DFT results

Mg6SeTe5 (space group Cm) by DFT (PBEsol) (remark: without LO-TO splitting) => maximum zone-center phonon frequency (no LO-TO splitting) 279 cm^-1
ScIn2AlN4 (space group Fmmm, #69) by DFT (PBE) => largest normal-mode wavenumber at the simulation cell's Brillouin-zone center 628.2 cm^-1, ΔE relative to the Pmmm configuration -35.60 meV atom⁻¹
cubic BaSnO3 (space group Pm-3m, #221) by HSEsol => calculated bandgap energy 2.44 eV [experiment: band gap 2.95 eV (cubic perovskite, single crystal, optical transmission)]
Cs2AuGaCl6 (space group Fm-3m, #225) by SCAN => calculated bandgap energy 0.00 eV
Y2InGaO6 (space group P-6m2, #187), biaxial ε∥ = +1%, (0001) plane by DFT (PBEsol) => hole conductivity effective mass (directional harmonic mean) 1.114 mₑ, strain energy per atom 1.649 meV atom⁻¹, mean in-plane stress (negative in compression) 2.101 GPa
Hf2TiSnS8, 2D form by hybrid DFT (HSE06) => calculated smallest direct gap 1.547 eV
InB5N6 (space group P-62m, #189) by revTPSS => average electron effective mass 1.00 mₑ
SnSi2Ge3 (space group P3m1, #156) by DFT (r2SCAN) => elastic stiffness coefficient c44 45.50 GPa, Poisson's ratio from the Hill-averaged bulk and shear moduli 0.210, Vickers hardness predicted by an empirical model 7.750 GPa, polycrystalline P-wave velocity 5.516 km/s, polycrystalline shear wave velocity 3.342 km/s, elastic Debye temperature θD 383.1 K
NdAlGe (space group I4_1md, #109) by DFT (LDA) => density of states within about 0.2 eV of the Fermi energy 4.061 states/eV per atom, spin polarisation near the Fermi level 91.84 %, highest spin magnetic moment among all atomic sites 3.081 μ_B [experiment: ordered moment 3 μB (noncentrosymmetric tetragonal I4_1md, single crystal, for Nd, 1.5 K, neutron diffraction refinement)]
GaAlAsSb (space group R3m, #160), biaxial ε∥ = +1%, (0001) plane by PET-MAD-S 1.6+D3(BJ) (machine-learned potential) (remark: without LO-TO splitting) => maximum zone-center phonon frequency (no LO-TO splitting) 333 cm^-1
rhombohedral GeSe by r2SCAN+rVV10 => cell volume per atom 22.9 Å³/atom [experiment: GeSe (Pnma): volume 22.91 Å³/atom (diffraction)]
ZnSnS2 (space group P-6m2) by rev-vdW-DF2 => D_calc 3.732 g/cm^3, average nearest-neighbour interatomic distance 2.433 Å, lattice parameter a 3.837 Å, unit-cell parameter c 17.33 Å, Zn-site bond length averaged over the 3 nearest neighbours 2.233 Å